{"formula": "LaRuIrSi2", "sg": "I-4m2, tetragonal", "xc": "DFT (PBEsol)", "enthalpy of formation [eV atom⁻¹]": -1.01}
{"formula": "Li2CuO2", "sg": "Immm, orthorhombic", "xc": "r2SCAN+U", "enthalpy of formation [eV atom⁻¹]": -1.61, "experiment": "formation enthalpy = -780.6 kJ/mol (powder, 298 K, HCl solution calorimetry at room temperature)"}
{"formula": "Sr(HF2)2", "sg": "Fddd, orthorhombic", "xc": "DFT (r2SCAN)", "enthalpy of formation [eV atom⁻¹]": -2.81}
{"formula": "ordered CoGa0.5Al0.5", "sg": "Fm-3m, cubic", "xc": "DFT (r2SCAN)", "enthalpy of formation [eV atom⁻¹]": -0.36}
{"formula": "K4Au2Se", "sg": "I4/mmm", "xc": "r2SCAN+rVV10", "enthalpy of formation [eV atom⁻¹]": -0.68}
{"formula": "AgInZrF8", "sg": "Cc, monoclinic", "xc": "DFT (r2SCAN)", "enthalpy of formation [eV atom⁻¹]": -3.06}
{"formula": "Zr6GeN2Te", "sg": "Pmmn, orthorhombic", "xc": "DFT (r2SCAN)", "enthalpy of formation [eV atom⁻¹]": -1.26}
{"formula": "Ba23HgSb8(BO3)8", "sg": "Cm, monoclinic", "xc": "HSEsol", "enthalpy of formation [eV atom⁻¹]": -2.39}